Simulation summary

Calculations on ordered Cd₀.₂₅Zn₀.₇₅O (space group #38) (under biaxial strain of -0.5% in the (001) plane) with PET-OMAD-S (machine-learned potential) yield a volume per atom of 12.8 Å³/atom.
With PBE, we obtain for Ti3Pt3Ge2Si (space group I-4m2) a volume per atom of 17.6 Å³/atom.
With PBEsol, we obtain for MnCoAs (space group #129) a volume per atom of 12.6 Å³/atom.
Calculations on ordered Sc₀.₅In₀.₅N (space group #166) with PET-OMat-S+D3(BJ) (machine-learned potential) yield a volume per atom of 12.0 Å³/atom.
With PBE, we obtain for Mg2STe (space group P3m1) a volume per atom of 29.0 Å³/atom.
With PET-OMat-S (machine-learned potential), we obtain for InAuSb₂ (space group #160) a volume per atom of 32.9 Å³/atom.
When PbZrO3 (Pbam) is measured, the volume is 14.25 Å³/atom (300 K, diffraction). Calculations on cubic perovskite lead zirconium oxide with MACE-MPA-0 (machine-learned potential) yield a volume per atom of 14.9 Å³/atom.
Measurements on unstrained SiO2 (P6222) find a volume of 13.23 Å³/atom (diffraction). Calculations on high quartz (silicon dioxide) (under biaxial strain of +1.6% in the (0001) plane) with PBEsol yield a volume per atom of 14.0 Å³/atom.